ZrTaAsS (P3m1, #156) by PBE => magnetization M 0.00 μ_B/atom
RbGe2Cl5 (Ama2, #40) by r2SCAN+rVV10 => magnetization M 0.00 μ_B/atom
Tm3Sc4S8 (R-3m, #166) by PBE (remark: 4f moments left out) => magnetization M 0.00 μ_B/atom
Rb2HgF2 (P4/nmm, #129) by r2SCAN => magnetization M 0.00 μ_B/atom
NaAu3Si2 (P6/mmm, #191) by PBE => magnetization M 0.00 μ_B/atom
double perovskite barium iron molybdate by r2SCAN+U => magnetization M 0.00 μ_B/atom [experiment: saturation moment per atom 0.3 μB (double perovskite, polycrystal, high-field value, low temperature, SQUID magnetometry)]
HfBBi (P-3m1, #164) by r2SCAN+rVV10 => magnetization M 0.00 μ_B/atom
NaAgMoO4 (C2/m, #12) by r2SCAN => magnetization M 0.00 μ_B/atom
DySI (Pmmn, #59) by rev-vdW-DF2 (remark: 4f moments left out) => magnetization M 0.00 μ_B/atom
MnRuP (P4/nmm) by r2SCAN+rVV10 => magnetization M 0.00 μ_B/atom
Y2MnCo3 (C2/m, #12) by r2SCAN => magnetization M 1.07 μ_B/atom
Fe3Co3Si2 (P42/mcm, #132) by r2SCAN+rVV10 => magnetization M 1.38 μ_B/atom [experiment: Fe1.5Co1.5Si (alloy, Fm-3m): saturation moment per atom 1.405 μB (1.8 K, SQUID magnetometry)]
Ca2FeIrO6 (P21/c, #14) by r2SCAN+rVV10 => magnetization M 0.00 μ_B/atom
YCoSn (Pnma, #62) by PBE => magnetization M 0.00 μ_B/atom
RbAu3Se2 (P-3m1) by PBE => magnetization M 0.00 μ_B/atom
LaCoSn (P4/nmm, #129) by PBE => magnetization M 0.26 μ_B/atom